Computed values

We ran PBE on WC-type MoP (-0.8% (0001) biaxial strain) and found that its volume is 14.4 Å³ per atom. Experimentally, unstrained MoP (P-6m2) has a volume of 14.35 Å³/atom (diffraction).

When BeVCrO4 (space group P21/c) is calculated with PBE+U, the a is 5.821 angstrom, the lattice constant b is 4.634 angstrom, the lattice parameter c is 10.07 angstrom and the ∠(a, c) of the conventional cell is 90.00 degrees.